Simulation summary

* rhombohedral C2OS2U5 in No. 160: r2SCAN meta-GGA volume per atom 18 Å3/atom
* monoclinic K2ZnI4 (potassium tetraiodozincate) in No. 4: r2SCAN meta-GGA volume per atom 43 Å3/atom
* KBaMgF5 in P4/nmm: r2SCAN+rVV10 volume per atom 15 Å3/atom
* TlCrO3 in R3c: r2SCAN meta-GGA volume per atom 11 Å3/atom
* Ta2NSe2 in P-3m1: r2SCAN+rVV10 volume per atom 17 Å3/atom
* triclinic I2Pb6Te5 in No. 1: DFT (PBEsol) volume per atom 36 Å3/atom
* rhombohedral KLaTe2 in No. 166: r2SCAN+rVV10 volume per atom 38 Å3/atom [measured: volume 38.36 Å³/atom (diffraction)]
* Cs3CoF6 in P-1: r2SCAN+U volume per atom 20 Å3/atom
* trigonal HfLi2N2 in No. 164: r2SCAN meta-GGA volume per atom 10 Å3/atom
* monoclinic Fe4LaNd3O12 in No. 6: r2SCAN+U volume per atom 12 Å3/atom
* FrCuF3 in C2221: r2SCAN meta-GGA volume per atom 18 Å3/atom
* monoclinic Ir2LiO6 in No. 15: r2SCAN meta-GGA volume per atom 13 Å3/atom